At the PET-MAD-S 1.6 (machine-learned potential) level, YAgGe (P63/mmc) shows a formation energy of -0.7 eV/atom.
At the PET-MAD-S 1.6 (machine-learned potential) level, NaSrHgBi (F-43m) shows a formation energy of -0.7 eV/atom.
At the DFT (LDA) level, Fe2CoNi4W (P4/mmm) (superlattice, 1/1 stacking) (remark: doubtful: it includes the strain energy of another functional's geometry) shows a formation energy of 0.0 eV/atom.
At the hybrid DFT (HSE06) level, rocksalt NbC (Fm-3m) shows a formation energy of -0.7 eV/atom. In experiments on it, the formation enthalpy is -140.6 kJ/mol (fcc, 298 K).
At the hybrid DFT (HSE06) level, SrCo2Ga2 (Fddd) shows a formation energy of 0.0 eV/atom.
According to MACE-MPA-0 (machine-learned potential), PtCo4 (I4/m) has a formation energy of 0.0 eV/atom.
According to DFT-PBEsol, Zr6CdIn (Pm-3) (superlattice, 1/1 stacking) has a formation energy of -0.2 eV/atom.
At the DFT (r2SCAN) level, Zr4In2AlGa (Cmmm) (superlattice, 1/1 stacking) shows a formation energy of -0.4 eV/atom.
At the DFT-PBEsol level, Yb2Eu2Bi2O (I4/mmm) (superlattice, 1/1 stacking) shows a formation energy of -1.7 eV/atom.
According to HSE06+D3(BJ), LiTlBr4 (C2/m) has a formation energy of -1.1 eV/atom.
According to DFT-PBEsol, LaZrMn4 (Pmma) (2 + 2 superlattice) has a formation energy of 0.1 eV/atom.
At the rMS-RPBEl level, TaSi2 (I4/mmm) shows a formation energy of -0.4 eV/atom. When TaSi2 (P6222) is measured, the formation enthalpy is -28.466 kcal/mol (298 K).
At the DFT-PBEsol level, Ir2SnPb (P-6m2) shows a formation energy of 0.0 eV/atom.
According to DFT (LDA), Mg2TaPt3 (P4/mmm) (remark: doubtful: it includes the strain energy of another functional's geometry) has a formation energy of -0.8 eV/atom.
At the RPA@r2SCAN level, GeS2 (P42/nmc) shows a formation energy of -0.5 eV/atom. In the lab, GeS2 (P21/c) shows a formation enthalpy of -125 kJ/mol (at 298 K, by fluorine bomb calorimetry).
According to MACE-MPA-0+D3(BJ) (machine-learned potential), a 2D form of ZnSnO3 has a formation energy of -1.5 eV/atom.